compound, symmetry, case, experimental value, method, remark, result
SnGeHfO6, P312, -, -, optB88-vdW, -, mean atomic volume 11.5 Å³ per atom
FrKBr2, R-3m, -, -, PBEsol, -, mean high-frequency relative permittivity 2.737; zero-frequency electronic refractive index (directional average) 1.654; birefringence n_∥ − n_⊥ relative to the optic axis 0.013
La4AsPBr4, C2/m, -, -, r2SCAN+SOC, doubtful: it includes the strain energy of another functional's geometry, enthalpy of formation -2.15 eV per atom
AgCu4, I4/m, -, -, SCAN+rVV10, -, density of states within about 0.2 eV of the Fermi energy 0.282 states/eV per atom
Li3HF2, C2/c, -, -, LDA, -, "directional harmonic mean hole mass ⟨1/m_h*⟩⁻¹ 2.247 mₑ; Voigt–Reuss–Hill shear modulus 53.60 GPa; Hill-averaged Young's modulus 127.2 GPa; maximum zone-centre vibrational frequency of the computational cell 1014 cm-1; energy of mixing ΔE_mix (reference states: LiF and LiH, both in space group Fm-3m) 19.80 meV atom⁻¹; polycrystalline Poisson's ratio ν (Hill average) 0.186"
SnS2 (tin(IV) sulfide), Fd-3m, -, "SnS2 (2H polytype, hexagonal layered, P-3m1): band gap 2.48 eV (single crystal, 0 K, FTIR optical absorption)", HISS, -, computed band gap E_g 2.40 eV
CaHfN2, I41/amd, -, -, HSE12s, -, computed E_g^dir 1.133 eV
VMo3N4, P-3m1, -, -, HSE12s, -, computed band gap E_g 0.00 eV
CaMgVI6, P312, (0001) in-plane biaxial strain of -1%, -, TM, -, maximum site-projected spin moment 2.584 Bohr magnetons
MnTlAl2, I4/mmm, -, -, LAK, not the ground state, density of states within about 0.2 eV of the Fermi energy 0.454 states/eV per atom; average Fermi velocity 8.183 10⁵ m/s; spin polarisation near the Fermi level -22.39 %; maximum site-projected spin moment 3.808 Bohr magnetons
La2CuAgPt4Zn4, P2/m, -, -, LDA, doubtful: it includes the strain energy of another functional's geometry, enthalpy of formation -0.62 eV per atom
MgHfAs2, C2/m, -, -, LDA, -, density of states within about 0.4 eV of the Fermi energy 0.198 states/eV per atom
MnWB4, Immm, -, -, HSE06, doubtful, mean atomic volume 8.7 Å³ per atom
Li2PbGeCl6, R3, -, -, r2SCAN, -, mean atomic volume 24.8 Å³ per atom
SrMg2Zn2, I4/mmm, -, -, LDA, doubtful: it includes the strain energy of another functional's geometry, enthalpy of formation -0.15 eV per atom
SrRuNiSi2, I-4m2, -, -, HSE06, doubtful: it includes the strain energy of another functional's geometry, enthalpy of formation -0.67 eV per atom
Hf2NSe, P63/mmc, -, -, HSE12s+SOC, -, density of states within about 0.2 eV of the Fermi energy 0.368 states/eV per atom
Au (gold), R-3m, -, -, PET-OMAD-S (machine-learned potential), -, ΔE vs. FCC 3.59 meV atom⁻¹
Mo2GaC MAX phase, -, -, -, r2SCAN+SOC, -, enthalpy of formation -0.15 eV per atom
Pb2Si3Ge5, R3m, -, -, PET-OMAD-S (machine-learned potential), -, lowest optical phonon frequency at Γ (imaginary shown as negative) 17.79 cm-1
Ca3SbBr2Cl, P4/mmm, -, -, GW (G₀W₀@HSE06), -, computed band gap E_g 3.71 eV
Na2In2SeTe3, C2, -, -, PBEsol, -, lowest optical phonon frequency at Γ (imaginary shown as negative) 28.33 cm-1
BaSe2 (barium diselenide), C2/m, -, -, r2SCAN, "doubtful: the k-mesh, or the interpolation on it, may be too coarse", computed E_g^dir 0.817 eV
InGa3As2Bi2, Amm2, -, -, PET-MAD-S 1.6 (machine-learned potential), -, enthalpy of formation -0.16 eV per atom